DFT results

crystal & space group & system & method & remark & result & experiment \\
\hline
rutile MgF2 & P42/mnm & - & rVV10 & - & cell length a 4.666 angstrom; lattice constant c 3.083 angstrom & a = 4.623, c = 3.052 Å (tetragonal, 298 K) \\
CsInTe$_2$ & C2/c & lattice parameters and atomic positions from r2SCAN+rVV10 & an optimally tuned hybrid with spin-orbit coupling & - & calculated minimum direct band gap 2.69 eV & - \\
antifluorite Na$_2$Te & - & - & PBE & - & cell length a 7.333 angstrom & a = 7.329 Å (antifluorite) \\
diopside (CaMgSi2O6) & C2/c & - & r2SCAN+D3 & of the electrons alone, at long wavelengths & refractive index n 1.69; Δn 0.0372 & refractive index = 1.67 (diopside, at 589 nm, anisotropic crystal), size of the birefringence = 0.029 (diopside, at 589 nm) \\
cubic EuF$_2$ & - & - & LDA & - & effective isotropic shear modulus μ 33.8 GPa; polycrystalline Young's modulus E 90.3 GPa; isotropic Poisson ratio ν 0.333; elastic modulus C$_{11}$ 136 GPa; elastic modulus C$_{12}$ 67.7 GPa; elastic modulus C$_{13}$ 67.7 GPa & shear modulus = 30.81 GPa (fluorite, 300 K, Hill average, ultrasonic pulse), Poisson's ratio = 0.294 (fluorite, single crystal, 300 K, Hill average of single-crystal constants, ultrasonic pulse), C11 = 121.6 GPa (fluorite, single crystal, 77 K, ultrasonic), C12 = 50.1 GPa (fluorite, single crystal, 77 K, ultrasonic) \\
rhombohedral TiF$_3$ & - & - & r2SCAN-L & - & μ$_{spin}$(Ti) 0.69 Bohr magnetons & - \\
Li2In2GeS6 & Cc & on the r2SCAN structure & G0W0@HSE06 & - & calculated minimum direct band gap 3.96 eV & band gap = 3.45 eV (powder) \\
NaCl-type BaO & - & - & rev-vdW-DF2 & - & calculated bandgap energy 2.0 eV & band gap = 3.98 eV (NaCl structure, 2 K, direct, at X) \\
defect chalcopyrite HgIn$_2$Te$_4$ & - & - & HSE06 & - & formation energy per atom -0.4 eV/atom & - \\
fluorite CdF2 & Fm-3m & - & HSE06+D3 & without LO-TO splitting & maximum zone-center phonon frequency (no LO-TO splitting) 312 cm^-1 & highest zone-centre phonon = 315 cm⁻¹ (300 K, Raman scattering) \\
3R-AgInO$_2$ & - & - & B3LYP & - & calculated bandgap energy 1.9 eV & band gap = 1.92 eV (α, delafossite) \\
RbAuI$_3$ & C2/m & lattice parameters and atomic positions from r2SCAN+rVV10 & HLE17 & - & calculated minimum direct band gap 0.52 eV & - \\
KOs2O6 & Fd-3m & - & rev-vdW-DF2 & - & net spin moment 0.0 μB/atom & - \\
millerite (NiS) & - & - & r2SCAN+D3 & D3 may have made this false & volume 13 A^3/atom & volume = 13.96 Å³/atom (diffraction) \\
Ni2TiAl & Fm-3m & - & r2SCAN+rVV10 & - & cohesive energy 5.25 eV/atom & - \\
chalcopyrite CdGeAs2 & I-42d & - & optB88-vdW & - & elastic modulus C$_{33}$ 70.9 GPa; elastic modulus C$_{44}$ 36.2 GPa; elastic modulus C$_{66}$ 34.2 GPa & C33 = 86.6 GPa (single crystal), C44 = 43.2 GPa (single crystal), C66 = 40.8 GPa (tetragonal, single crystal, 298 K) \\
CaMg$_2$Bi$_2$ & P-3m1 & lattice parameters and atomic positions from r2SCAN+rVV10 & r2SCAN with spin-orbit coupling & - & calculated bandgap energy 0.5 eV & - \\
cubic BaF$_2$ & - & - & optB88-vdW & - & bulk modulus K 60 GPa & bulk modulus = 57.8 GPa (frankdicksonite, single crystal, 298 K, adiabatic) \\
rock-salt KBr & Fm-3m & - & PET-OMAD, harmonic, on a structure that the potential relaxed and DFT didn't & without LO-TO splitting & maximum zone-center phonon frequency (no LO-TO splitting) 110 cm^-1 & KBr (Fm-3m): highest zone-centre phonon = 115 cm⁻¹ (film, far-infrared transmission) \\
Ni & - & - & vdW-DF2 & - & volume 12 A^3/atom & volume = 10.94 Å³/atom (293 K, diffraction) \\
MnP-type PdGe & Pnma & - & HSE06+D3 & - & cell length a 5.688 angstrom; b-axis length 3.495 angstrom; lattice constant c 6.147 angstrom & a = 5.782, b = 3.481, c = 6.259 Å (diffraction, on the paper's own axes) \\
ureyite (NaCrSi$_2$O$_6$) & - & - & r2SCANh & - & formation energy per atom -2.8 eV/atom & - \\
monoclinic PbCrO$_4$ & - & - & AM05 & - & elastic modulus C$_{33}$ 44.7 GPa; elastic modulus C$_{44}$ 23.7 GPa; elastic modulus C$_{66}$ 16.8 GPa & - \\
rock-salt RbBr & Fm-3m & - & r2SCANh & - & effective isotropic shear modulus μ 7.10 GPa; polycrystalline Young's modulus E 18.2 GPa; isotropic Poisson ratio ν 0.283; elastic modulus C$_{11}$ 34.3 GPa; elastic modulus C$_{12}$ 3.9 GPa; elastic modulus C$_{13}$ 3.9 GPa & shear modulus = 6.5 GPa (polycrystal, 298 K), Young's modulus = 16.71 GPa (NaCl structure, polycrystal, 298 K, Voigt-Reuss-Hill average of single-crystal constants, from single-crystal elastic constants), Poisson's ratio = 0.297 (rock salt, single crystal, 300 K, Hill average of measured single-crystal constants, ultrasonic pulse), C11 = 31.85 GPa (rock salt, single crystal), C12 = 4.8 GPa (NaCl type, single crystal, 298 K) \\
kotoite (Mg$_3$(BO$_3$)$_2$) & - & - & HSE06+D3 & - & volume 9 A^3/atom & volume = 9.29 Å³/atom (diffraction) \\
rutile CoF$_2$ & - & - & r2SCAN+U & - & elastic modulus C$_{33}$ 209 GPa; elastic modulus C$_{44}$ 38.8 GPa; elastic modulus C$_{66}$ 91.7 GPa & - \\
Sb2O5 & C2/c & - & LAK & - & formation energy per atom -1.4 eV/atom & formation enthalpy = -232 kcal/mol (298 K) \\
La3S4 & I-43d & - & vdW-DF2 & - & bulk modulus K 63 GPa & bulk modulus = 71.3 GPa (experimental value quoted in Table 1) \\
Heusler Pd$_2$ZrIn & - & - & revPBE+D3 & - & cell length a 6.512 angstrom & a = 6.536 Å (polycrystal, powder XRD) \\
CaB$_4$O$_7$ & P2$_1$/c & - & LAK & - & volume 10 A^3/atom & - \\
Cs$_2$CdSn$_3$Se$_8$ & P2$_1$2$_1$2$_1$ & lattice parameters and atomic positions from r2SCAN+rVV10 & mTASK & - & calculated minimum direct band gap 2.33 eV & band gap = 2.16 eV (orthorhombic) \\
geikielite (MgTiO$_3$) & - & using the r²SCAN-relaxed structure & r2SCANh & - & calculated minimum direct band gap 4.99 eV & band gap = 3.7 eV (298 K) \\